Computed values

When the (11-20) surface of ScAgSn [P-6m2] (7.0 Å film) is calculated with WC (remark: doubtful: it includes the strain energy of another functional's geometry), the specific surface energy is 1.19 J/m².

When a Bi substitutional on Te (Bi_Te) in 1T-niobium(IV) telluride (dopant: Bi, 12.5%) is calculated with HSE06+D3(BJ), the density of states N(E) averaged over approximately E_F ± 0.4 eV is 0.539 states/eV per atom.

We ran ωB97X on a Ga substitutional on Mg (Ga_Mg) in Mg6TiO8 [Fm-3m, No. 225] (dopant: Ga, 16.7%) and found that its calculated HOMO-LUMO energy gap ΔE_HL is 6.562 eV, its total magnetization of the cell is 1 μ_B and its maximum site-projected spin moment is 0.858 μ_B.

When a neutral Sb-on-Ta antisite in Ta6GaSb [Pm-3] (32-atom cell) is calculated with r²SCAN+SOC, the density of states N(E) averaged over approximately E_F ± 0.4 eV is 0.702 states/eV per atom.

When a Si substitutional on Sn (Si_Sn) in BaSrHgSn [F-43m, No. 216] (1/8 substitution) is calculated with HSE06 (remark: doubtful: it includes the strain energy of another functional's geometry), the ΔE_sub is 1.08 eV.

We ran rVV10 on a two-dimensional (2D) nanosheet of HfTaS3Se [Pm, No. 6] (number of layers: 3) (remark: doubtful) and found that its E_vac − E_F is 5.29 eV.

When the (110) surface of NbFe2In [Fm-3m, No. 225] (6.4 Å thick) is calculated with r2SCAN (remark: doubtful: the reference from which the result counts may be unsound), the specific surface energy is 1.49 J/m².

When Se substituting for Te (3-fold site) in AgTe3I [Pmna] (1 in 24) is calculated with r2SCAN, the calculated widest band gap in the vicinity of the Fermi level is 1.221 eV and the calculated HOMO-LUMO energy gap ΔE_HL is 1.221 eV.

We ran HISS on a (110) film of Ir4Rh4Ni (about 11 Å thick (on the ordered crystal's own axes), with Zn for the outermost Ir) and found that its calculated E_gap is 0.00 eV.

When a film, in (100) orientation, of Pt2ZnGa2 (roughly 14 angstroms thick, using the ordered phase's crystallographic axes, outermost gallium atoms replaced by aluminum) is calculated with HISS, the density of states N(E) averaged over approximately E_F ± 0.2 eV is 0.234 states/eV per atom.

We ran PBEsol on a neutral vacant Al site (Va_Al) in TiCoAl [Cmcm, No. 63] (cell size N_atoms = 36) and found that its density of states N(E) averaged over approximately E_F ± 0.4 eV is 0.858 states/eV per atom.

When a film, in (110) orientation, of Mg4AgIn5 (≈9 Å thick, In → Ga substitution at the outermost In sites) is calculated with HISS, the E_vac − E_F is 3.93 eV.

When Ni4Zn3Ge [I4/mmm] is calculated with PBEsol, the formation enthalpy is -0.28 eV per atom.

When a Pt substitutional on Ag (Pt_Ag) in AuAg2 [I4/mmm, No. 139] (1/18 substitution) is calculated with AM05 (remark: doubtful), the density of states N(E) averaged over approximately E_F ± 0.4 eV is 0.249 states/eV per atom.

We ran PBEsol on a neutral P-on-Cu antisite defect (P_Cu) (4-fold site) in Zr2Cu2P3 [P-1, No. 2] (cell size N_atoms = 28) and found that its density of states N(E) averaged over approximately E_F ± 0.4 eV is 0.346 states/eV per atom.

We ran AM05 on ordered Ba0.25Sr0.75O [Amm2, No. 38] and found that its formation enthalpy is -2.66 eV per atom.

When the (110) surface of RuRh4Al5 [P4/mmm, No. 123] (6.3 Å thick) is calculated with optB88-vdW, the E_vac − E_F is 4.99 eV.

We ran LDA on the (11-20) surface of ordered Ba0.5Ca0.5As [P-6m2, No. 187] (14.2 Å thick) and found that its E_vac − E_F is 2.93 eV.

When MoPt2Ag [P4/mmm, No. 123] is calculated with HSE06, the density of states N(E) averaged over approximately E_F ± 0.2 eV is 0.392 states/eV per atom and the average band velocity magnitude at E_F is 6.840 10⁵ m/s.

We ran r²SCAN+SOC on the (010) surface of BaCu2P4 [Fddd, No. 70] (5.0 Å thick) and found that its conduction band minimum below the vacuum level is 3.51 eV.

We ran sX-LDA on a neutral Zr-on-Hf antisite defect (Zr_Hf) (site 2 of 4) in a sheet of ordered Hf0.8Zr0.2Se1.6Te0.4 (cell size N_atoms = 30) (remark: doubtful: the cell may not be fully relaxed) and found that its conduction band minimum below the vacuum level is 5.28 eV.

We ran HISS on manganese monogermanide [P6/mmm, No. 191] and found that its density of states N(E) averaged over approximately E_F ± 0.2 eV is 0.368 states/eV per atom, its spin polarization near E_F is -13.82 % and its maximum site-projected spin moment is 3.425 μ_B. In experiments on MnGe (P213), the ordered moment is 1.81 μB (for Mn, in a model of a helix of constant moment, at 1.8 K, by neutron diffraction, on a powder).

We ran r²SCAN+D3(BJ) on InSiTe3 [P-31m, No. 162] and found that its calculated widest band gap in the vicinity of the Fermi level is 0.673 eV and its calculated HOMO-LUMO energy gap ΔE_HL is 0.673 eV.

We ran HSE06 on a two-dimensional (2D) nanosheet of MgSnGe2O6 [R3, No. 146] (1-layer slab) and found that its calculated E_gap is 4.61 eV.